{"formula": "V4CrCo3", "sg": "#123", "case": "-2% (001) biaxial strain", "xc": "DFT-PBEsol", "remark": "doubtful", "E(ε) − E(0) [meV/atom]": 9.323}
{"formula": "Pt3CuAl2", "sg": "#156", "case": "lattice fixed to that of Ni3CuAl2", "xc": "hybrid DFT (HSE06)", "calculated band gap [eV]": 0.00}
{"formula": "YAuO2", "sg": "#194", "case": "under uniaxial strain of +3% in the [11-20] direction", "xc": "SCAN", "calculated min. direct gap [eV]": 2.855}
{"formula": "Ti4ZrSe10", "sg": "P-3m1", "case": "+0.75% shear strain between [1-100] and [11-20]", "xc": "r²SCAN+D3(BJ)", "DOS within ~0.4 eV of EF [states/eV per atom]": 0.280, "E(ε) − E(0) [meV/atom]": 0.173, "shearing stress (τ) [GPa]": 0.336}
{"formula": "RbCdCl2Br", "sg": "#123", "case": "under uniaxial strain of -1% in the [001] direction", "xc": "DFT (r2SCAN)", "volume [A^3/atom]": 29.9}
{"formula": "C16H6F4N2O2", "sg": "P21/c", "case": "at 4 GPa", "xc": "HSE06+D3(BJ)", "remark": "doubtful: the cell isn't fully relaxed", "volume [A^3/atom]": 8.8, "measured": "C16H6F4N2O2 (P21/c) at ambient pressure: volume = 10.29 Å³/atom (100 K, diffraction)"}
{"formula": "Y3HfZn2Al6", "sg": "#160", "case": "lattice fixed to that of HfSc3Zn2Al6", "xc": "DFT (r2SCAN)", "DOS within ~0.4 eV of EF [states/eV per atom]": 0.534}
{"formula": "Lu2Pt3PdGa2", "sg": "#156", "xc": "HISS", "calculated band gap [eV]": 0.00}
{"formula": "TaNb2TiCo8", "sg": "P3m1", "xc": "DFT-PBEsol", "elastic tensor component C13 [GPa]": 163.6, "elastic tensor component C33 [GPa]": 431.8, "elastic tensor component C44 [GPa]": 74.66, "max. atomic spin moment ms [Bohr magnetons]": 0.642, "Poisson's ratio (Hill)": 0.316, "aggregate compressional wave velocity VP [km/s]": 6.163}
{"formula": "Li2Ni3As", "sg": "#166", "xc": "PET-OMat-S (machine-learned potential)", "heat of formation [eV/atom]": -0.31}
{"formula": "Sn2PtS6", "sg": "#12", "case": "-1.5% (001) biaxial strain", "xc": "vdW-DF-cx", "calculated band gap [eV]": 1.39}
{"formula": "CsKPH5", "sg": "#8", "xc": "SCAN", "heat of formation [eV/atom]": -0.12}
{"formula": "Sn5Se2I6", "sg": "C2/m", "xc": "r²SCAN+rVV10", "remark": "doubtful", "mh* (harmonic average over directions) [m_0]": 0.928}
{"formula": "δ-Sb2Te", "case": "under uniaxial strain of +3% in the [11-20] direction", "xc": "r²SCAN+D3(BJ)", "mean transverse strain ε_trans [%]": -1.129}
{"formula": "NiPd2Fe", "sg": "#123", "xc": "DFT (r2SCAN)", "remark": "without LO-TO splitting", "highest Γ-point phonon frequency [cm^-1]": 235}
{"formula": "FeSeO", "sg": "#14", "case": "-2.4% (100) biaxial strain", "xc": "DFT (r2SCAN)", "E(ε) − E(0) [meV/atom]": 18.49, "average of the two in-plane principal stresses (tension taken as positive) [GPa]": -10.57}